With PBEsol+DMFT at 600 K with a fixed double counting, paramagnetic, we obtain for Mn₅Ga₃Al₂ in #123 (double counting: fixed, kelvin: 600) a calculated paramagnetic-phase band gap from dynamical mean-field theory of 0.0 eV, a maximum persistent local magnetic moment along one axis in the paramagnetic state (DMFT) of 2.9 μB and a largest DMFT instantaneous on-site magnetic moment (z component) of 3.21 μB. With r2SCAN+rVV10, we obtain for ZnSiTe₃ in #12 a ρ_calc of 4.84 g/cm³ and a signed distance to the hull of all other phases (positive above) of 65 meV atom⁻¹. Calculations on InVCl₃ in #194 with r2SCAN+U+rVV10 yield a formation energy of -1.34 eV per atom. Calculations on RbSbSe₂ in #15 with DFT-PBE yield a volume per atom of 38.8 Å³ per atom. With r2SCAN+rVV10, we obtain for Ba2IrO5 in P4/mmm a max. atomic moment of 1.00 μB, a saturation magnetization of 0.00 T and an energy gain of the FM state over the most stable alternative spin configuration of -69.1 meV per magnetic atom. Calculations on C15 YFe₂ in #227 with DFT-r2SCAN yield a max. atomic moment of 2.58 μB, a saturation magnetization of 0.86 T, a magnitude of the spin polarisation P at the Fermi energy of 75 % and an energy gain of the FM state over the most stable alternative spin configuration of 81 meV per magnetic atom. Experimentally, it has an ordered moment of 1.77 μB (cubic, for Fe, from net magnetization and neutron Y moment) and a net moment of 0.967 μB/atom (at 4.2 K). Calculations on Nb₆RhIr in #200 with DFT-r2SCAN yield a formation energy of -0.40 eV per atom. With r2SCAN+rVV10, we obtain for fluorite ZrO₂ a ρ_calc of 6.25 g/cm³, a signed distance to the hull of all other phases (positive above) of 46 meV atom⁻¹ and an atomisation energy per atom of 7.65 eV per atom. Experiment gives ZrO2 (Fm-3m) a density of 5.9 g/cm³ (cubic, stabilised with CaO). Experiment gives ZrO2 (phase not stated) a cohesive energy of 7.573 eV per atom (heats of formation). Calculations on Dy₃AgC in #221 with r2SCAN+rVV10 yield a ρ_calc of 8.81 g/cm³ and a DOS(EF) of 1.142 per eV per atom. Calculations on Pd2Sb in Pnma with DFT-r2SCAN yield a volume per atom of 17.3 Å³ per atom. Calculations on LaPtIn in #189 with DFT-r2SCAN yield a rigidity modulus of 31 GPa and a modulus of elasticity of 85 GPa. With HSEsol, we obtain for AgSn₂SbSe₄ in #65 a calculated Eg of 0.00 eV. Calculations on RbKO in #129 with DD-r2SCANH with spin-orbit coupling yield a calculated Eg of 4.73 eV. Calculations on Li₅NbO₅ in #82 with r2SCANh yield a calculated minimum direct energy gap of 4.89 eV, a ρ_calc of 3.54 g/cm³ and a signed distance to the hull of all other phases (positive above) of 57 meV atom⁻¹. Calculations on BeB₂C₄ in #8 with DFT-r2SCAN yield a volume per atom of 8.1 Å³ per atom. With DFT-r2SCAN, we obtain for Na₂B₄O₆(C₂O₄) in #6 a ρ_calc of 1.66 g/cm³ and an atomisation energy per atom of 6.01 eV per atom. Calculations on Ti₃Ru₃AlGe₂ in #189 with DFT-r2SCAN yield a formation energy of -0.72 eV per atom. Calculations on brezinaite (Cr3S4) in C2/m with r2SCAN+rVV10 yield a max. atomic moment of 3.16 μB, a saturation magnetization of 0.40 T, a magnitude of the spin polarisation P at the Fermi energy of 100 % and an energy gain of the FM state over the most stable alternative spin configuration of -3 meV per magnetic atom. As measured, it has an ordered moment of 2.3 μB (monoclinic, for Cr, neutron diffraction). Calculations on KBe2F5 in P321 with DFT-HSE06 yield a calculated minimum direct energy gap of 9.70 eV. With DFT-r2SCAN, we obtain for RbHg₂ in #74 a formation energy of -0.29 eV per atom. Calculations on SrSnN2 in I-42d with DFT-HSE06 yield a calculated minimum direct energy gap of 2.19 eV. Calculations on RbXeF₃ in #194 with DFT-r2SCAN yield a ρ_calc of 3.51 g/cm³, a signed distance to the hull of all other phases (positive above) of 181 meV atom⁻¹ and an atomisation energy per atom of 2.07 eV per atom. With r2SCANh, we obtain for CuBS₂ in #166 a formation energy of 0.27 eV per atom. With DFT-PBE, we obtain for Ir₆Sn₅B₂ in #189 a ρ_calc of 13.35 g/cm³, a signed distance to the hull of all other phases (positive above) of -6 meV atom⁻¹, an atomisation energy per atom of 5.83 eV per atom and a DOS(EF) of 0.23 per eV per atom.